Computed values

Compound & Space group & System & Functional & Remark & Result & experiment \\
\hline
Co10B4CTe & I422 & - & MACE-MPA-0 (machine-learned potential) & - & V/N 9.3 Å^3/atom & - \\
In2Ga3AlN6 & P3m1 & - & PET-OMat-S (machine-learned potential) & - & lowest Γ-point phonon frequency excluding acoustic modes (imaginary reported as negative) 65.64 1/cm & - \\
ordered BaSi1.5Ge0.5 & P-1 & - & SevenNet-0 (machine-learned potential) & - & E_f -0.44 eV atom⁻¹ & - \\
TaTe2 & P6_3/mmc & - & PBE+D3(BJ) & - & D_calc 9.546 g/cm^3; avg. NN distance r_NN 2.787 angstrom; unit cell dimension a 3.646 angstrom; c 13.18 angstrom; average Te-site bond length (3 nearest neighbors) 2.787 angstrom & TaTe2 (phase not stated): density 9.4 g/cm³ (monoclinic) \\
TiMoSeTe3 & - & two-dimensional (2D) nanosheet, on the lattice of WMoSeTe3 & DFT (LDA) & doubtful & E_vac − E_F 5.26 eV & - \\
Ti5SiN8 & F-43m & -1% biaxial strain in the (001) plane & DFT-r2SCAN & - & electron band mass 0.31 mₑ & - \\
Sc4CdAs4S & R3m & - & DFT-PBE & - & D_calc 3.671 g/cm^3; avg. NN distance r_NN 2.600 angstrom; unit cell dimension a 4.309 angstrom; c 52.66 angstrom; average Sc-site bond length (4 nearest neighbors) 2.633 angstrom & - \\
CaSnO3 & R3m & - & rigid-ion Morse (force field) & - & V/N 13.0 Å^3/atom & CaSnO3 (Pm-3m): volume 10.97 Å³/atom (diffraction) \\
ordered Cd0.25Zn0.75O & Pm & +3% biaxial strain in the (001) plane & PET-MAD-S 1.6 (machine-learned potential) & - & E(ε) − E(0) 11.03 meV atom⁻¹; half-trace of the in-plane stress tensor (compression negative) 4.650 GPa & - \\
ordered Cd0.25Hg0.25Zn0.5Se & P3m1 & - & PET-OMAD-S (machine-learned potential) & - & Hill shear modulus 19.05 GPa; E_Hill 51.25 GPa; elastic constant C11 77.34 GPa; elastic constant C12 42.69 GPa; elastic constant C13 39.00 GPa; elastic constant C33 102.4 GPa & - \\
IrNi3Si4 & Pm & - & DFT-r2SCAN & - & E_f -0.55 eV atom⁻¹ & - \\
L10 FePt & P4/mmm & +1.5% biaxial strain in the (001) plane, other dimensions held & PET-OMat-S (machine-learned potential) & - & E(ε) − E(0) 7.304 meV atom⁻¹; half-trace of the in-plane stress tensor (compression negative) 1.540 GPa & - \\
Ag3In3SnSb & Pmm2 & +1.2% uniaxial strain along [010] & DFT-r2SCAN & - & average DOS within approximately ±0.2 eV of the Fermi level 0.354 states/eV per atom & - \\
AlGaAsN & I2_12_12_1 & - & PET-OMat-S (machine-learned potential) & - & Hill shear modulus 62.25 GPa; E_Hill 155.1 GPa; Poisson's ratio (Voigt–Reuss–Hill average) 0.245; v_L (polycrystal) 6.247 km s⁻¹; transverse elastic wave velocity in the polycrystal 3.629 km s⁻¹; elastic-constant Debye temperature T_D 472.8 K & - \\
ordered W0.5Mo0.5N & P3m1 & - & DFT-PBE & - & bulk modulus B_0 279 GPa & - \\
PdNi3Ge2Si2 & Pm & +0.8% biaxial strain in the (100) plane & PBE+rVV10L & - & V/N 13.7 Å^3/atom & - \\
HfCrNbN3 & I4mm & - & DFT-PBE & - & E_f -1.08 eV atom⁻¹ & - \\
NbMn & Cmmm & - & PW91 & - & net magnetic moment μ 0.28 μB per atom & - \\
ordered Mg0.5Cd0.5Al2O4 & F-43m & - & MACE-MPA-0 (machine-learned potential) & - & Hill shear modulus 74.36 GPa; E_Hill 195.4 GPa; elastic constant C11 228.7 GPa; elastic constant C12 148.4 GPa; elastic constant C44 112.2 GPa; Poisson's ratio (Voigt–Reuss–Hill average) 0.314 & - \\
Cr3SnO8 & C2/m & - & HSE03 & - & net magnetic moment μ 0.50 μB per atom & - \\
SnPt2S2Te3Se & - & two-dimensional (2D) nanosheet, +2.4% uniaxial strain along a shortest lattice vector & PBE0@PBE & - & calculated minimum direct energy gap 2.481 eV & - \\
ordered Hg0.5Zn0.5S & P3m1 & on the lattice of HgZnSe2 & DFT-HSE06 & - & calculated minimum direct energy gap 1.003 eV & - \\
Sr2HfSnO6 & I4/m & - & SevenNet-0 (machine-learned potential) & - & V/N 13.8 Å^3/atom & - \\
CdAg2Sn & F-43m & - & PET-OMat-S (machine-learned potential) & - & V/N 21.3 Å^3/atom & - \\